In$_2$CdPbTe$_4$ in P4/mmm, tetragonal by r2SCAN+rVV10 -> mass per unit volume 7.27 g/cm³, cohesive energy 2.87 eV atom⁻¹, electronic density of states at the Fermi level N(E$_F$) 0.266 per eV per atom
RuFe$_2$O$_3$Cl$_4$ in Immm, orthorhombic by r2SCAN+U+rVV10 -> maximum local moment m$_{max}$ 3.85 μB, μ_0M_s 0.00 T, energy advantage of parallel spin alignment over the best alternative arrangement -115 meV per magnetic atom
VTl$_2$O$_3$ in P2$_1$/m, monoclinic by r2SCAN+U (remark: the magnetic order is undecided) -> maximum local moment m$_{max}$ 0.71 μB, μ_0M_s 0.11 T, energy advantage of parallel spin alignment over the best alternative arrangement 0.0 meV per magnetic atom
CoBi$_2$O$_5$ in Cmc2$_1$, orthorhombic by r2SCAN+U -> enthalpy of formation -1.18 eV atom⁻¹
Rb2NiMnBr6 in P4/mbm by r2SCAN+U+rVV10 -> volume per atom 28.2 Å³ per atom
ZrI$_2$ in Pnma, orthorhombic by HSE06 -> calculated direct gap E$_g$^dir 0.73 eV [measured: ZrI2 (α (β-MoTe2 type), P21/m): band gap = 0.1 eV (approximate, electrical)]
ferruccite (NaBF$_4$) by PBE0 -> calculated band gap 11.04 eV
K3Sc3Zr2O10 in Ama2 by r2SCAN+rVV10 -> G 40 GPa, elastic modulus (E) 103 GPa
VAlBO$_4$ in Pnma, orthorhombic by r2SCAN -> calculated direct gap E$_g$^dir 2.82 eV
Tl$_4$CsBr$_5$ in P4/m, tetragonal by PBE -> calculated direct gap E$_g$^dir 2.78 eV
Zr2Be4H3 in P-6m2 by PBE -> G 110 GPa, elastic modulus (E) 260 GPa
Th$_2$KSe$_6$ in Immm, orthorhombic by r2SCAN+rVV10 -> mass per unit volume 6.34 g/cm³, decomposition energy (negative if stable) -23 meV/atom, cohesive energy 5.01 eV atom⁻¹, electronic density of states at the Fermi level N(E$_F$) 0.08 per eV per atom
AgBaP in P6$_3$/mmc, hexagonal by a learned potential, at 300 K with vibrations, on a structure that the potential relaxed and DFT didn't -> finite-temperature volume V at 300 K (MLIP, vibrations included) 25.72 Å³ per atom [measured: volume = 25.76 Å³/atom (diffraction)]
ScNaRb$_2$Br$_6$ in Fm$\bar{3}$m, cubic by r2SCAN+rVV10 -> enthalpy of formation -1.97 eV atom⁻¹
CaPb2Te3 in R-3c by r2SCAN+rVV10 -> volume per atom 34.1 Å³ per atom
cryolite-type MnNa$_3$F$_6$ by r2SCAN+U+rVV10 -> calculated band gap 1.73 eV
VFeCs$_2$F$_6$ in C2, monoclinic by r2SCAN+U -> net spin moment 0.00 μB per atom
Al$_3$FeZr$_3$Si$_2$ in P$\bar{6}$2m, hexagonal by r2SCAN -> net spin moment 0.00 μB per atom
PbVO3 in P4mm by r2SCAN -> mass per unit volume 7.44 g/cm³, decomposition energy (negative if stable) 24 meV/atom, cohesive energy 5.33 eV atom⁻¹
NaSnP in P63mc by PBE -> calculated band gap 0.58 eV [measured: optical gap = 0.95 eV (from a Tauc plot for an indirect gap, at an unstated temperature, by diffuse reflectance)]
NiCu$_2$O$_4$ in P2/m, monoclinic by r2SCAN -> calculated band gap 0.00 eV
Mn2(SO4)3 in R-3 by r2SCAN -> volume per atom 12.8 Å³ per atom
Zn$_3$LiRbS$_4$ in I$\bar{4}$m2, tetragonal by HSEsol -> calculated direct gap E$_g$^dir 1.60 eV, mass per unit volume 3.19 g/cm³, decomposition energy (negative if stable) 316 meV/atom
Sr(OH)$_2$·H$_2$O in Cm, monoclinic by r2SCAN+rVV10 -> mass per unit volume 2.84 g/cm³, cohesive energy 4.13 eV atom⁻¹
MgInGaTe4 in I-4 by r2SCAN+rVV10 -> enthalpy of formation -0.58 eV atom⁻¹
Ti$_2$Th$_2$CaN$_6$ in I4/mmm, tetragonal by r2SCAN -> enthalpy of formation -1.69 eV atom⁻¹
MoTiS$_2$ in P$\bar{3}$m1, trigonal by PBE -> enthalpy of formation -0.90 eV atom⁻¹
Ni$_7$Co$_2$Ca$_3$ in R$\bar{3}$m, rhombohedral by r2SCAN -> enthalpy of formation -0.07 eV atom⁻¹
Os$_2$Ta in Pnma, orthorhombic by PBE -> net spin moment 0.00 μB per atom
AgTaMo2S6 in Cm by HSE06 -> calculated direct gap E$_g$^dir 1.47 eV, mass per unit volume 5.62 g/cm³, decomposition energy (negative if stable) -12 meV/atom
YCo2 in P63/mmc by r2SCAN -> net spin moment 0.84 μB per atom [measured: YCo2 (amorphous): saturation moment per atom = 1.07 μB (per Co atom, extrapolated to 0 K)]
Na4(BO3)Cl in P-6m2 by PBE -> mass per unit volume 2.16 g/cm³, decomposition energy (negative if stable) 136 meV/atom, cohesive energy 4.17 eV atom⁻¹